* Cu$_2$MgSiS$_4$ (space group Pmn2$_1$): r²SCAN atomic volume 18.6 Å3/atom; vs measured: volume 18.83 Å³/atom (293 K, diffraction)
* Ni$_2$FeSn (space group Fm$\bar{3}$m): GGA-PBE maximum on-site magnetic moment 2.88 Bohr magnetons, volume magnetization μ$_{0M}$ 0.71 T, magnitude of the spin polarization at the Fermi level 32 %, energy by which FM order is favored over the best competing order 50 meV per magnetic atom
* LaBiNi$_2$O$_6$ (space group P2$_1$/m): r²SCAN+U E$_{form}$ -1.81 eV atom⁻¹
* L21 Co$_2$HfAl: r²SCAN maximum on-site magnetic moment 1.17 Bohr magnetons, volume magnetization μ$_{0M}$ 0.00 T, magnitude of the spin polarization at the Fermi level 0.0 %, energy by which FM order is favored over the best competing order -37 meV per magnetic atom; vs measured: saturation moment per atom 0.205 μB
* Na$_2$Li$_5$Ca$_4$Bi$_5$ (space group I$\bar{4}$): r²SCAN E$_{form}$ -0.77 eV atom⁻¹
* Hf5Si3N (space group P63/mcm): r²SCAN calculated electronic band gap 0.00 eV
* Cr$_2$NiSb$_3$ (space group R32): r²SCAN calculated electronic band gap 0.00 eV
* TlLaCu$_2$O$_4$ (space group P4/mmm): HSE calculated electronic band gap 2.14 eV